Computed values

1. Hf3Ti3Ni4Zn2 in I4/mmm, #139, I4/mmm-type order, 100% pairs of dissimilar atoms: r2SCAN meta-GGA cell length a 4.380 Å, c-axis lattice parameter 19.02 Å, crystal density 9.508 g cm⁻³, average nearest-neighbor distance ⟨dNN⟩ 2.678 Å
2. CsPrS2 in R-3m, at 1 GPa: DFT (PBEsol) cell length a 4.146 Å, c-axis lattice parameter 23.60 Å, crystal density 4.792 g cm⁻³, average nearest-neighbor distance ⟨dNN⟩ 2.966 Å, distance from cesium to the closest atom in its first coordination shell 3.434 Å, d_max from Cs to its first coordination shell 3.434 Å [observed: CsPrS2 (R-3m) at ambient pressure: a = 4.232, c = 24.054 Å]
3. C22H10Cl4N2 in P-1, #2: r2SCAN+D3(BJ) cell length a 7.199 Å, cell length b 8.603 Å, c-axis lattice parameter 8.775 Å, crystal density 1.601 g cm⁻³, average nearest-neighbor distance ⟨dNN⟩ 1.239 Å, distance from hydrogen to the closest atom in its first coordination shell 1.083 Å
4. Ti2HfVN4 in R3m, #160, ε_biax = -3% in the (0001) plane: r2SCAN meta-GGA cell length a 2.954 Å, c-axis lattice parameter 30.10 Å, crystal density 8.347 g cm⁻³, average nearest-neighbor distance ⟨dNN⟩ 2.104 Å, distance from vanadium to the closest atom in its first coordination shell 2.077 Å, d_max from V to its first coordination shell 2.078 Å